With r2SCAN, we obtain for Na2AgSbS3 (P21/m) an electron DOS mass of 1.39 mₑ, an effective electron mass m_n* in the direction of lowest mass of 0.39 mₑ, a maximum directional electron effective mass of 1.45 mₑ, an energy of the next band above the CBM at the same k-point, relative to the CBM of 0.13 eV, a DOS effective mass m_d* for holes of 1.55 mₑ and a m_h* along the lightest direction of 0.65 mₑ.
With r2SCAN, we obtain for LiIr2Si (Fm-3m) a net magnetic moment μ of 0.0 μB/atom.
With r2SCAN, we obtain for TiCoAs2 (P-3m1) a mass density of 6.81 g/cm³, a signed distance to the hull of all other phases (positive above) of 83 meV/atom, an E_coh of 4.41 eV/atom and a Fermi-level density of states of 0.48 per eV per atom.
Calculations on lutetium(III) phosphate (Cmcm) with r2SCAN (remark: without LO-TO splitting) yield a highest-frequency Γ mode without LO–TO splitting of 1187 cm^-1. When LuPO4 (I41/amd) is measured, the highest zone-centre phonon is 1067 cm⁻¹ (295 K, micro-Raman).
Calculations on CaOs2Si2 (I4/mmm) (element: Ca) with r2SCAN+rVV10 with spin-orbit coupling yield an electric field gradient V_zz at the Ca site of -3.70 10²¹ V/m², an EFG asymmetry parameter η at Ca of 0.00, a quadrupole coupling constant C_Q of ⁴³Ca of 3.65 MHz and a highest ⁴³Ca NQR frequency of 0.78 MHz.
With r2SCAN, we obtain for CaYIr4 (F-43m) a mass density of 13.96 g/cm³, a signed distance to the hull of all other phases (positive above) of -2 meV/atom, an E_coh of 6.50 eV/atom and a Fermi-level density of states of 0.89 per eV per atom.
With PBE, we obtain for Na2LiSb (P63/mmc) a cell volume per atom of 26 A^3/atom.
Calculations on NaTaSe2 (P6_3/mmc) (carriers: electrons) with PBEsol, with HSE06's band energies yield an acoustic-phonon resistivity share ρ_ac/ρ for electrons (nearest 5%) of 15 % and a DOS effective mass m*_d of electrons with HSE06 band energies of 1.75 mₑ.
With PBEsol, we obtain for CaIr2BeSi (I4mm) a cell volume per atom of 16 A^3/atom.
Calculations on LiCrSn2Se6 (C2/m) with r2SCAN+rVV10 yield a net magnetic moment μ of 0.0 μB/atom.
Calculations on Pb2UO5 (C2/c) (temperature: 300) with r2SCAN yield a relative weight of four-phonon processes in the scattering of heat-conducting phonons at 300 K (r2SCAN Boltzmann transport) of 12 % and a MFP below which phonons contribute 50% of κ_lat at 300 K (r²SCAN, BTE) of 4.9 nm.
With a learned potential, harmonic, on a structure that the potential relaxed and DFT didn't, we obtain for Ca4BiTe2I (Cmmm) a minimum optical mode frequency at Γ from a machine-learning force field (MLFF, imaginary modes negative) of 45 cm^-1, a highest zone-centre mode wavenumber from an ML force field neglecting LO/TO splitting of 226 cm^-1, a lowest vibrational wavenumber among modes that double the unit cell (machine-learned force field, negative when imaginary) of 35 cm^-1, a MLIP minimum phonon frequency ω_min (negative if imaginary, otherwise 0) of 0 cm^-1, an upper limit of the phonon spectrum predicted by an ML potential of 228 cm^-1 and an average phonon frequency from a machine-learning interatomic potential of 117 cm^-1.
With r2SCAN, we obtain for Au2ZnAl (Fm-3m) a cell volume per atom of 16 A^3/atom.
Calculations on CsCu3S2 (P-3m1) with DD-r2SCANH with spin-orbit coupling yield a DD-r²SCANH E_g(min. direct) − E_g(fundamental) of 0.31 eV.
With r2SCAN, we obtain for K2TeSe2 (Imm2) a mass density of 3.80 g/cm³, a signed distance to the hull of all other phases (positive above) of -16 meV/atom and an E_coh of 2.76 eV/atom.
Calculations on KYS2 (R-3m) with r2SCAN yield a computed energy band gap of 2.7 eV. Measurements on KYS2 (R-3m) find an optical gap of 4.01 eV (at room temperature, from photoluminescence excitation spectra, on an Eu-doped single crystal).